First-principles data

cubic Li2AgSn (space group F-43m) by DFT (PBE) -> V/N 17.9 A^3/atom; vs experimental value: volume 17.58 Å³/atom (diffraction)
trigonal SnSi5 (space group P3m1), (0001)-plane biaxial strain: +0.5% by DFT-LDA -> V/N 21.9 A^3/atom
trigonal FeCoSi (space group P-3m1), (0001)-plane biaxial strain: -1.2% by PET-OMat-S (machine-learned potential) -> V/N 10.7 A^3/atom
ThCr2Si2-type YIr2Si2 by r2SCAN meta-GGA -> V/N 16.4 A^3/atom; vs experimental value: YIr2Si2 (P4/nmm): volume 16.12 Å³/atom (293 K, diffraction)
orthorhombic ZrTaNb2N4 (space group Pmm2) by PET-MAD-S 1.6 (machine-learned potential) -> V/N 11.0 A^3/atom
cubic Li2AuSn (space group F-43m), under an applied pressure of 1.5 GPa by PET-OMat-S (machine-learned potential) -> V/N 17.0 A^3/atom; vs experimental value: Li2AuSn (F-43m) at ambient pressure: volume 16.68 Å³/atom (diffraction)
orthorhombic SrCrSi2O7 (space group Cmcm) by PBE+U -> V/N 12.8 A^3/atom
HfTi2VO8 (space group Imm2) by r2SCAN meta-GGA -> V/N 10.8 A^3/atom
hexagonal YZn5 (space group P6/mmm) by MACE-MPA-0 (machine-learned potential) -> V/N 17.0 A^3/atom; vs experimental value: volume 17.00 Å³/atom (diffraction)
hexagonal Au2SnBi (space group P-6m2) by r2SCAN meta-GGA -> V/N 24.5 A^3/atom
rhombohedral SnSiGe2 (space group R3m), (0001)-plane biaxial strain: -1% by DFT (PBEsol) -> V/N 24.4 A^3/atom
HgZnS2 (space group P3m1) by PET-OMat-S (machine-learned potential) -> V/N 23.4 A^3/atom
tetragonal CsLiSnN2 (space group P-4m2), (001)-plane biaxial strain: +0.5% by PET-OMat-S (machine-learned potential) -> V/N 20.0 A^3/atom
orthorhombic FePI (space group Pmn21), +1% uniaxial strain parallel to [010] by PBEsol+U -> V/N 17.6 A^3/atom
tetragonal TiNbO4 (space group P-4m2) by DFT (PBE) -> V/N 10.6 A^3/atom
GeScBiTe4 (space group I-4m2), +2% uniaxial strain along [001] by r2SCAN meta-GGA -> V/N 32.4 A^3/atom
Rh6PbGe (space group P-6m2) by SevenNet-l3i5 (machine-learned potential) -> V/N 15.4 A^3/atom
tetragonal K2PbSnCl6 (space group P4/mmm) by PET-MAD-S 1.6 (machine-learned potential) -> V/N 34.8 A^3/atom
hexagonal MoAl5 (space group P6322) by PET-OMat-S (machine-learned potential) -> V/N 15.4 A^3/atom; vs experimental value: volume 15.43 Å³/atom (diffraction)
rhombohedral TiW3 (space group R-3m) by EAM (force field) -> V/N 16.3 A^3/atom
HfSi4C5 (space group I-4) by PET-MAD-S 1.6 (machine-learned potential) -> V/N 11.3 A^3/atom
LaSc2AlN4 (space group I-4m2) by r2SCAN meta-GGA -> V/N 12.8 A^3/atom
rhombohedral LaBiFe2O6 (space group R32), (0001)-plane biaxial strain: -1.6% by SevenNet-0 (machine-learned potential) -> V/N 12.2 A^3/atom
tetragonal Sr2NbTiO6 (space group I4/m) by DFT (PBEsol) -> V/N 12.3 A^3/atom